DFT results

Compound	Symmetry	Case	observed	Method	Result
tetragonal Mo1 N1 Ta1	P4/nmm, no. 129	-	volume 12.34 Å³/atom (diffraction)	r2SCAN	volume 12 Å³ per atom
orthorhombic Bi1 S3 Sb1	Pmn2_1, no. 31	at the lattice parameters of BiSbSe3	-	r²SCAN+D4	theoretical smallest direct gap 1.544 eV
Ta2Cu	I4/mmm	on the lattice of Ta2Pt	-	revTPSS	density of states within about 0.2 eV of the Fermi level 0.805 states/eV per atom; mean Fermi velocity 4.486 10⁵ m/s
trigonal As2 B1 Ga1	P3m1, no. 156	under biaxial strain of +2.4% in the (0001) plane, other dimensions fixed	-	HSE03	theoretical smallest direct gap 0.487 eV